Simulation summary

KEuAu5Si3 (P4mm, No. 99); DFT (r2SCAN); maximum on-site magnetic moment 6.76 μ_B; volume magnetization μ0M 0.00 T; absolute DOS spin polarization at EF 0.0 %; ferromagnetic stabilization energy relative to the lowest competing magnetic order -4 meV per magnetic atom
MnFe2Co3 (P-62m, No. 189); DFT (r2SCAN); maximum on-site magnetic moment 3.65 μ_B; volume magnetization μ0M 0.97 T; absolute DOS spin polarization at EF 36 %; ferromagnetic stabilization energy relative to the lowest competing magnetic order -27 meV per magnetic atom
PuPtAs (P6_3/mmc, No. 194); DFT (r2SCAN); maximum on-site magnetic moment 4.99 μ_B; volume magnetization μ0M 0.00 T; absolute DOS spin polarization at EF 0.0 %; ferromagnetic stabilization energy relative to the lowest competing magnetic order -17 meV per magnetic atom
UWCN (Pnma, No. 62); DFT (r2SCAN) (remark: the magnetic order is undecided); maximum on-site magnetic moment 1.09 μ_B; volume magnetization μ0M 0.00 T; absolute DOS spin polarization at EF 0.0 %; ferromagnetic stabilization energy relative to the lowest competing magnetic order -2 meV per magnetic atom
dicalcium ferrite (Ima2, No. 46); DFT (PBE); maximum on-site magnetic moment 3.46 μ_B; volume magnetization μ0M 0.00 T; ferromagnetic stabilization energy relative to the lowest competing magnetic order -246 meV per magnetic atom [lab value: Ca2Fe2O5 (Pnma): ordered moment = 4.5 μB (for Fe, 4.2 K)]
NpCoB4 (P4/mmm); DFT (r2SCAN); maximum on-site magnetic moment 3.20 μ_B; absolute DOS spin polarization at EF 12 %
Mo4O11 (Pc); r²SCAN+U (remark: the magnetic order is undecided); maximum on-site magnetic moment 1.32 μ_B
Ti2Co3Ni3 (P6_3/mmc, No. 194); DFT (r2SCAN); maximum on-site magnetic moment 1.25 μ_B; volume magnetization μ0M 0.36 T; absolute DOS spin polarization at EF 75 %; ferromagnetic stabilization energy relative to the lowest competing magnetic order 70 meV per magnetic atom
YNi2Br6 (P-31m, No. 162); r²SCAN+rVV10 (remark: the magnetic order is undecided); maximum on-site magnetic moment 1.28 μ_B; volume magnetization μ0M 0.15 T; absolute DOS spin polarization at EF 100 %; ferromagnetic stabilization energy relative to the lowest competing magnetic order 3 meV per magnetic atom
Hf2RuAu2 (I4/mmm); DFT (r2SCAN); maximum on-site magnetic moment 0.60 μ_B; volume magnetization μ0M 0.04 T; absolute DOS spin polarization at EF 18 %; ferromagnetic stabilization energy relative to the lowest competing magnetic order 3 meV per magnetic atom
SrFe2Ge2 (C2/m, No. 12); DFT (r2SCAN); maximum on-site magnetic moment 2.77 μ_B; volume magnetization μ0M 0.00 T; absolute DOS spin polarization at EF 0.0 %; ferromagnetic stabilization energy relative to the lowest competing magnetic order -56 meV per magnetic atom
Mn3Fe2O8 (C2/m, No. 12); DFT (r2SCAN); maximum on-site magnetic moment 3.42 μ_B; volume magnetization μ0M 0.00 T; ferromagnetic stabilization energy relative to the lowest competing magnetic order -241 meV per magnetic atom
Cd4CrTe5 (I-4, No. 82); DFT (PBE); maximum on-site magnetic moment 3.53 μ_B; volume magnetization μ0M 0.13 T; absolute DOS spin polarization at EF 100 %; ferromagnetic stabilization energy relative to the lowest competing magnetic order 49 meV per magnetic atom
MnCo2H3 (I4_1/amd, No. 141); DFT (r2SCAN); maximum on-site magnetic moment 2.86 μ_B; volume magnetization μ0M 1.75 T; absolute DOS spin polarization at EF 21 %; ferromagnetic stabilization energy relative to the lowest competing magnetic order 52 meV per magnetic atom
Ti3Te (Fm-3m, No. 225); DFT (r2SCAN); maximum on-site magnetic moment 1.30 μ_B; volume magnetization μ0M 0.00 T; absolute DOS spin polarization at EF 0.0 %; ferromagnetic stabilization energy relative to the lowest competing magnetic order -179 meV per magnetic atom
Rb5Pd2Cl9 (I4/mmm); r²SCAN+rVV10; maximum on-site magnetic moment 0.81 μ_B; volume magnetization μ0M 0.00 T; ferromagnetic stabilization energy relative to the lowest competing magnetic order -86 meV per magnetic atom
BeNiMnO4 (P4_122, No. 91); r²SCAN+U (remark: the magnetic order is undecided); maximum on-site magnetic moment 2.62 μ_B; volume magnetization μ0M 0.00 T; ferromagnetic stabilization energy relative to the lowest competing magnetic order -2 meV per magnetic atom
Sr2CrOsO6 (R-3, No. 148); hybrid DFT (HSE06); maximum on-site magnetic moment 2.35 μ_B; volume magnetization μ0M 0.00 T [lab value: ordered moment = 2.03 μB (for Cr, give or take 0.3, at 2 K, by neutron diffraction, on a powder), saturation moment per atom = 0.022 μB (polycrystal, 4.5 K, vibrating-sample magnetometry up to 35 T)]
YOs3Si2 (P6/mmm, No. 191); DFT (r2SCAN); maximum on-site magnetic moment 0.27 μ_B; volume magnetization μ0M 0.11 T; absolute DOS spin polarization at EF 10 %; ferromagnetic stabilization energy relative to the lowest competing magnetic order 4 meV per magnetic atom
Mn4Fe2Zn (I4/mmm); DFT (r2SCAN); maximum on-site magnetic moment 3.62 μ_B; volume magnetization μ0M 0.74 T; absolute DOS spin polarization at EF 12 %
TiV2Co3Sb3 (Imm2, No. 44); DFT (PBE); maximum on-site magnetic moment 1.09 μ_B; volume magnetization μ0M 0.16 T; absolute DOS spin polarization at EF 99 %; ferromagnetic stabilization energy relative to the lowest competing magnetic order 35 meV per magnetic atom
Y6CoI11 (P-1, No. 2); r²SCAN+U+rVV10; maximum on-site magnetic moment 1.34 μ_B; volume magnetization μ0M 0.00 T; ferromagnetic stabilization energy relative to the lowest competing magnetic order -22.6 meV per magnetic atom
Y2Co15Zn2 (R-3m); DFT (r2SCAN); maximum on-site magnetic moment 1.90 μ_B; volume magnetization μ0M 1.19 T; absolute DOS spin polarization at EF 58 %
LaFe2O3N (P6_322, No. 182); DFT (PBE); maximum on-site magnetic moment 2.64 μ_B; volume magnetization μ0M 0.00 T; ferromagnetic stabilization energy relative to the lowest competing magnetic order -554 meV per magnetic atom
Mn2Tc3O8 (R3m, No. 160); r²SCAN+U; maximum on-site magnetic moment 3.96 μ_B; volume magnetization μ0M 0.00 T; ferromagnetic stabilization energy relative to the lowest competing magnetic order -25 meV per magnetic atom
t-lithium iron(III) oxide (Pna2_1, No. 33); DFT (r2SCAN); maximum on-site magnetic moment 3.54 μ_B; volume magnetization μ0M 0.00 T; ferromagnetic stabilization energy relative to the lowest competing magnetic order -374 meV per magnetic atom [lab value: LiFeO2 (tetragonal, I41/amd): ordered moment = 4.5 μB (for Fe, 77 K)]
NpOsSi (Pnma); DFT (r2SCAN); maximum on-site magnetic moment 3.24 μ_B; volume magnetization μ0M 0.00 T; absolute DOS spin polarization at EF 0.0 %; ferromagnetic stabilization energy relative to the lowest competing magnetic order -6 meV per magnetic atom
UWN2 (Pnma, No. 62); DFT (r2SCAN); maximum on-site magnetic moment 1.49 μ_B; volume magnetization μ0M 0.45 T; absolute DOS spin polarization at EF 72 %; ferromagnetic stabilization energy relative to the lowest competing magnetic order 23 meV per magnetic atom
Li2SbO4 (Imma, No. 74); DFT (PBE); maximum on-site magnetic moment 0.38 μ_B; volume magnetization μ0M 0.15 T; absolute DOS spin polarization at EF 100 %; ferromagnetic stabilization energy relative to the lowest competing magnetic order 10 meV per magnetic atom
LaEuOF3 (P4/nmm, No. 129); DFT (r2SCAN) (remark: the magnetic order is undecided); maximum on-site magnetic moment 6.78 μ_B; volume magnetization μ0M 0.84 T; ferromagnetic stabilization energy relative to the lowest competing magnetic order 0.0 meV per magnetic atom
K2LiMnF6 (C2/m, No. 12); r²SCAN+U (remark: the magnetic order is undecided); maximum on-site magnetic moment 3.29 μ_B; volume magnetization μ0M 0.35 T; ferromagnetic stabilization energy relative to the lowest competing magnetic order 0.0 meV per magnetic atom
Cs2AgBr4 (P4/mmm, No. 123); r²SCAN+rVV10; maximum on-site magnetic moment 0.28 μ_B; volume magnetization μ0M 0.00 T; ferromagnetic stabilization energy relative to the lowest competing magnetic order -31 meV per magnetic atom